Formula	Symmetry	System	Method	Result	measured
calcite-type InBO3	R-3c	-	GGA-PBE	V/N 10.8 Å³ per atom	volume = 10.36 Å³/atom (296 K, diffraction)
YSc4N5	R-3m	+1.6% biaxial strain in the (10-10) plane	GGA-PBEsol	lattice strain perpendicular to the (10-10) planes -0.770 %	-
BaSrNiO3	Imm2	-	GGA-PBEsol	maximum site-projected spin moment 0.126 Bohr magnetons	-
Fe4Co3Ni	Cmmm	-	PET-OMat-S (machine-learned potential)	V/N 11.5 Å³ per atom	-
Ba2TiTaO6	P4/mmm	-	SevenNet-0 (machine-learned potential)	formation energy from the elements -3.06 eV atom⁻¹	-
Zr4V4W3Re	C2/m	-	PET-OMat-S (machine-learned potential)	isotropic shear modulus μ (Hill approximation) 49.64 GPa; Young's modulus E in the Hill approximation 135.2 GPa	-
ZrNbN2	P4/mmm	-	RPBE	V/N 11.7 Å³ per atom	-
NaWO3	Pm-3m	-	GGA-PBE	formation energy from the elements -2.18 eV atom⁻¹	-
TiVN2	Pmm2	+2% biaxial strain in the (010) plane	r²SCAN	largest V–ligand distance in the first coordination shell 2.118 angstrom; lattice strain perpendicular to the (010) planes -1.013 %	-
WC-type NbN	-	keeping the WN lattice	PET-MAD-S 1.6 (machine-learned potential)	c44 250.0 GPa; νH 0.200; polycrystalline longitudinal sound velocity 8.469 km/s; transverse acoustic velocity vT in polycrystalline form 5.186 km/s; θD from the mean sound velocity 787.7 K	unstrained NbN (hexagonal epsilon-NbN, P63/mmc): Poisson's ratio = 0.272 (ceramic, 300 K, ultrasonic interferometry), longitudinal speed of sound = 8.77 km/s (ceramic, 300 K, ultrasonic interferometry), transverse speed of sound = 4.91 km/s (ceramic, 300 K, ultrasonic interferometry); unstrained NbN (phase not stated): Debye temperature = 309 K
hexagonal Na3Sb	P63/mmc	-1.5% biaxial strain in the (0001) plane	GGA-PBEsol	hole effective mass (harmonic mean over directions) 0.198 m0; energy relative to the unstrained structure 3.462 meV per atom; mean biaxial stress (tension positive) -0.958 GPa	-
SnBiSbSe4	R3m	-	GGA-PBEsol	calculated VBM–CBM gap 0.00 eV	-